Computed values

rhombohedral Mo₂O₁₁Pa₂ (R-3m) was studied in HSE06, where its calculated energy gap equals 4.6 eV.

orthorhombic Nb₃Rh (Cmmm) was studied in r2SCAN, where its magnetic moment per atom equals 0.0 μB/atom.

rhombohedral As₂Au₃CsK₂ (R-3m) was studied in r2SCAN+rVV10, where its incompressibility equals 28 GPa.

orthorhombic Li₂PRb (Pmmn) (gap: HSE06, wavelength: 589, thickness: 500) was studied in r2SCAN with independent particles and HSE06's gap, where absorption reaches 1 per μm (remark: 0.54 eV above the gap), where its photon energy at which the absorption coefficient reaches 1 μm⁻¹ equals 2.10 eV.

Within the RPA on formation and cohesion (on PBEsol's orbitals), L21 CuRh₂Sn (remark: from white Sn) is found to have a formation energy E_f at the RPA level of -0.42 eV/atom.

Within r2SCAN, monoclinic Li₃MnNi₃O₈ (C2/m) (remark: the magnetic order is undecided) is found to have a largest atomic magnetic moment of 2.45 μB, a saturation magnetisation μ_0M_s of 0.17 T and an energy by which FM order is favored over the best competing order of -43 meV per magnetic atom.

trigonal Cl₆NaVW (P312) was studied in r2SCAN+U, where its magnetic moment per atom equals 0.7 μB/atom.

Cs2PtAs2 (Pnma) was studied in HSE06, where its calculated minimum vertical gap between the valence and conduction bands equals 1.93 eV.

tetragonal AlMn₂Pd₂ (I4/mmm) was studied in r2SCAN, where its V/N equals 14 A^3/atom.

TlTaCl6 (F-43m) was studied in r2SCAN+rVV10, where its formation enthalpy equals -1.6 eV/atom.

Within r2SCAN+rVV10, 3R-InSe is found to have an incompressibility of 28 GPa. When InSe (R3m) is measured, the bulk modulus is 34.6 GPa (the Reuss average, a lower bound, from the elastic constants).

Within r2SCAN, triclinic AuF₅Mg (P-1) is found to have a formation enthalpy of -2.3 eV/atom.